Simulation summary

PET-MAD-S 1.6 (machine-learned potential) predicts that ReMoO$_6$ [No. 11] has a G$_H$ of 86.29 GPa and a modulus of elasticity (Hill average) of 222.7 GPa.
r2SCAN+D3(BJ) predicts that YSc$_2$InN$_4$ [No. 139] has a G$_H$ of 130.0 GPa, a modulus of elasticity (Hill average) of 319.4 GPa, an elastic stiffness coefficient c$_{11}$ of 352.7 GPa, an elastic stiffness coefficient c$_{12}$ of 103.9 GPa and an elastic stiffness coefficient c$_{13}$ of 123.8 GPa.
PET-OMat-S (machine-learned potential) gives iron monosilicide (FeSi) [No. 198] (in the RuSi lattice) a G$_H$ of 67.89 GPa, a modulus of elasticity (Hill average) of 144.7 GPa, an elastic stiffness coefficient c$_{11}$ of 116.8 GPa, an elastic stiffness coefficient c$_{12}$ of 24.79 GPa, an elastic stiffness coefficient c$_{44}$ of 88.09 GPa and an isotropic Poisson ratio (VRH) of 0.065. When unstrained FeSi (P213) is measured, the shear modulus is 116.5 GPa (ultrasonic interferometry with synchrotron X-rays), the Young's modulus is 310 GPa, the C11 is 316.7 GPa (single crystal, 300 K), the C12 is 113 GPa (single crystal, 300 K) and the C44 is 139.2 GPa (single crystal, 6.5 K, ultrasonic pulse-echo).
PET-OMat-S (machine-learned potential) gives perovskite RbFeF$_3$ (remark: not the ground state) a G$_H$ of 24.39 GPa and a modulus of elasticity (Hill average) of 64.75 GPa.
SevenNet-l3i5+D3(BJ) (machine-learned potential) predicts that MgCdGe2O6 [R3] has a G$_H$ of 69.71 GPa, a modulus of elasticity (Hill average) of 182.9 GPa, an elastic stiffness coefficient c$_{11}$ of 309.8 GPa, an elastic stiffness coefficient c$_{12}$ of 139.8 GPa, an elastic stiffness coefficient c$_{13}$ of 86.82 GPa and an elastic stiffness coefficient c$_{33}$ of 237.5 GPa.
MACE-MPA-0 (machine-learned potential) predicts that alpha-elemental tin has a G$_H$ of 10.71 GPa, a modulus of elasticity (Hill average) of 29.25 GPa, an elastic stiffness coefficient c$_{11}$ of 48.08 GPa, an elastic stiffness coefficient c$_{12}$ of 30.24 GPa, an elastic stiffness coefficient c$_{44}$ of 12.10 GPa and an isotropic Poisson ratio (VRH) of 0.365. In experiments on Sn (Fd-3m), the C11 is 69.1 GPa (α (diamond cubic)), the C12 is 29 GPa (diamond) and the C44 is 36.2 GPa (gray tin). In experiments on Sn (I41/amd), the shear modulus is 20 GPa and the Young's modulus is 50 GPa (293 K, annealed). In experiments on Sn (beta (white tin), I41/amd), the Poisson's ratio is 0.33.
EAM (force field) gives CoAg$_3$ [No. 47] a G$_H$ of 42.73 GPa, a modulus of elasticity (Hill average) of 114.8 GPa, an isotropic Poisson ratio (VRH) of 0.344, a longitudinal acoustic velocity (polycrystalline average) of 4.205 km s⁻¹, a polycrystalline transverse sound velocity of 2.052 km s⁻¹ and a Debye temperature from elastic constants of 274.4 K.
GGA-PBE gives cubic lead titanium oxide [No. 221] (starting symmetry: Pmmm) a G$_H$ of 90.99 GPa, a modulus of elasticity (Hill average) of 232.1 GPa, a relative energy E$_{rel}$ (reference: P4mm structure) of 41.11 meV/atom, an isotropic Poisson ratio (VRH) of 0.276 and a longitudinal acoustic velocity (polycrystalline average) of 6.041 km s⁻¹. Measurements on PbTiO3 (P4mm) find a Young's modulus of 81 GPa (298 K). Measurements on PbTiO3 (perovskite, P4mm) find a Poisson's ratio of 0.2 (ceramic, approximate).